Calculated properties

[r2SCAN+SOC] Ba3LaIn4 (space group P4/mmm, #123): theoretical band-gap energy = 0.00 eV
[HSE06] Sc3Zn2Ga(11-20) surface (space group P-3m1, #164), 7.0 Å film: theoretical band-gap energy = 0.00 eV
[HSE06] Ir8Rh, (100) surface slab, about 8 Å thick ({110} on the underlying cubic axes): theoretical band-gap energy = 0.00 eV
[TASK] TaPdTe5 (space group Cmcm, #63): theoretical band-gap energy = 0.00 eV [experimental value: band gap = 0 eV (layered orthorhombic, metallic, no gap)]